Computed values

At the G0W0 and the Wannier-Mott model, for the lowest exciton, which may be dark or indirect level, Tl2Cu2SnS4 in Ibam (on the r2SCAN structure) (remark: estimated for the indirect exciton, with the direct one at 1.56 eV, and with the binding by the Wannier–Mott model) shows a calculated optical gap of 1.15 eV. When it is measured, the band gap is 1.4 eV (powder).

At the G0W0 and the Bethe-Salpeter equation, for the lowest exciton, which may be dark or indirect level, orthorhombic InVO4 (single point on the r2SCAN geometry) shows a calculated optical gap of 3.91 eV.

At the G0W0 and the Wannier-Mott model, for the lowest exciton, which may be dark or indirect level, LuN in Fm-3m (single point on the r2SCAN geometry) (remark: estimated for the indirect exciton, with the direct one at 1.57 eV, and with the binding by the Wannier–Mott model) shows a calculated optical gap of 0.87 eV. As measured, LuN (Fm-3m) has a band gap of 1.6 eV (rock-salt).

At the G0W0 and the Bethe-Salpeter equation, for the lowest exciton, which may be dark or indirect level, Cs3Cu2I5 in Pnma (structure from r2SCAN with the rVV10 vdW correction) shows a calculated optical gap of 3.90 eV. In the lab, it shows a band gap of 3.8 eV (single crystal).